With DFT (LDA), we obtain for the (010) Cu₂S₃Sn surface (Cc) (11.4 Å thick) (remark: doubtful: the gap is so narrow that the bands may be crossed or inverted) a calculated band gap Eg of 0.12 eV.

With DFT-PBE, we obtain for Mo_Nb in body-centered cubic Nb (on 1 of 32 sublattice sites) an energy of substitution of -0.22 eV.

Calculations on zinc-blende Si₀.₅Ge₀.₅ (F4̄3m) with rSCAN yield a calculated minimum vertical band gap of 2.079 eV.

With DFT (LDA), we obtain for As₄CdGa₄S (R3m) a calculated minimum vertical band gap of 0.183 eV.

Calculations on ordered Ga₀.₂₅Al₀.₇₅N (R3̄m) with HSE06@PBE yield a calculated largest gap near EF of 4.189 eV and a calculated energy of the lowest unoccupied state relative to the highest occupied state of 4.189 eV. Measurements on Ga0.25Al0.75N (alloy, wurtzite, P63mc) find a band gap of 5.25 eV (film, 300 K, deep-UV photoluminescence).

Calculations on Si_Ga (site 1 of 5) in Ga₅InN₆ (P3m1) (on 1 of 15 sublattice sites) with DFT-r2SCAN yield a unit-cell parameter a of 3.224 Å, a length of lattice vector c of 15.99 Å, an average of the 4 shortest interatomic distances from the doping site of 1.789 Å and a relative change in volume per atom of -0.393 %.

With SevenNet-0 (machine-learned potential), we obtain for the (001) surface of rutile HfO2 (P42/mnm) (6.4 Å film) a γ_surf of 1.49 J/m².

Calculations on Si_P in cristobalite-type BO₄P (on 1 of 5 sublattice sites) with DFT-PBEsol yield an energy of substitution of 1.42 eV.

With DFT-PBE, we obtain for ordered Hf₀.₅Zr₀.₅Mo₁.₅W₀.₅ (R3m) an average volume per atom of 18.3 Å^3/atom.

With DFT (LDA), we obtain for Se₈Ta₃V (C2/m) (remark: doubtful: it includes the strain energy of another functional's geometry) an E_form of -0.77 eV per atom.

With DFT-HSE06, we obtain for Mg2SSe (R-3m) a calculated largest gap near EF of 2.811 eV and a calculated energy of the lowest unoccupied state relative to the highest occupied state of 2.811 eV.

Calculations on Va_C⁰ in CHf₂Sn MAX phase (32-atom supercell, elemental reference states) with SevenNet-0 (machine-learned potential) yield an energy of formation of 2.86 eV.

With MACE-MPA-0+D3(BJ) (machine-learned potential), we obtain for Si_As in ordered In₂.₅Ga₀.₅N₂As (P31m) (on 1 of 6 sublattice sites) an energy of substitution of 1.22 eV.

With PET-OMat-S (machine-learned potential), we obtain for the (010) ordered Sc₀.₇₅In₀.₂₅N surface (P2₁/m) (4.9 Å thick) a γ_surf of 2.41 J/m².

Calculations on Au₅W₃ (Im3̄m) with DFT-PBE yield an average DOS within approximately ±0.4 eV of the Fermi level of 1.084 states/eV per atom and a frequency of the highest optical mode at Γ in the computed cell of 157.5 cm-1.

With WC, we obtain for the (110) 3C-CSi surface (F4̄3m) (slab thickness 7.7 Å, H-passivated) (remark: doubtful: it includes the strain energy of another functional's geometry) a surface formation energy with respect to the bulk and H₂ molecules of -0.087 J/m².